Formula  Space group  Case  Functional  Result  experiment
tetragonal Y$_3$PdZn$_2$  P4/mmm  (110) face, 5.0 Å film  DFT (r2SCAN)  DOS within ~0.2 eV of E$_F$ 1.106 states/eV per atom  -
tetragonal Sn$_2$HgS$_3$  I4/mmm  (100) face, 8.1 Å film  hybrid DFT (HSE06)  electron affinity χ 3.33 eV  -
orthorhombic GaSe  Amm2  -  HLE17  calculated bandgap energy 1.47 eV  GaSe (layered bulk, P-6m2): band gap 2.1 eV (photoluminescence)
tetragonal Ru$_4$PdSi$_5$  P4/mmm  (110) face, 8.3 Å film  DFT (LDA)  calculated bandgap energy 0.00 eV  -